1. Al2Ru3Ti, (010)-oriented slab, film thickness ~13 Å, {110}-oriented with respect to the parent cubic axes, Ge in place of the outermost Al: HSE06 calculated band gap 0.00 eV
2. Ga3MgPt3 [R-3, rhombohedral]: PET-OMAD-S (machine-learned potential) energy of formation -0.63 eV per atom
3. SnHfSe3 [P21/m]: r²SCAN (remark: doubtful: it includes the strain energy of another functional's geometry) energy of formation -1.04 eV per atom
4. zircon-type holmium chromate: PBEsol (remark: doubtful) lattice constant a 7.105 Å, lattice constant c 6.169 Å, density 5.992 g/cm³, mean distance to the nearest neighbour 1.783 Å, shortest distance between two atoms 1.679 Å [lab value: a = 7.119, c = 6.256 Å (powder X-ray diffraction)]
5. (0 1 0)-oriented HgS3Zn2 surface [Fdd2, orthorhombic], 11.7 Å thick film: PBEsol calculated band gap 1.48 eV
6. (0 1 0)-oriented Al2Mg7Zn2 surface [C2/m, monoclinic], 8.2 Å thick film: HSE06 (remark: doubtful: it includes the strain energy of another functional's geometry) surface energy 0.83 J/m²
7. stannite Cu2GeHgS4, Ni_Hg center, 1 out of 4: LDA (remark: doubtful) net spin moment of the cell 0.000 μB
8. VHf2NbC4 [P-1], B substituting for C (next to 3 Hf, 1 Nb and 2 V), 1 in 16: r²SCAN+SOC density of states within about 0.4 eV of the Fermi level 0.365 states/eV per atom
9. Ag3AlCa2Sn4 [P-4m2, tetragonal], V_Ag× center (5-fold site), supercell of 30 atoms: r²SCAN+rVV10 density of states within about 0.4 eV of the Fermi level 0.256 states/eV per atom
10. In5GaP2Sb4 [Pmm2], neutral In vacancy (site 5 of 5), 24-atom cell: HSE06 calculated widest gap near the Fermi level 0.325 eV, calculated gap between filled and empty levels 0.000 eV
11. CdFrI3 [C2/m, monoclinic]: r²SCAN hole mass (harmonic mean over directions) 0.979 m_e
12. lithium chromate [R-3, rhombohedral], F_O center (site 3 of 4), 1 out of 24: r²SCAN net spin moment of the cell 1 μB, largest spin moment on one atom 0.791 μB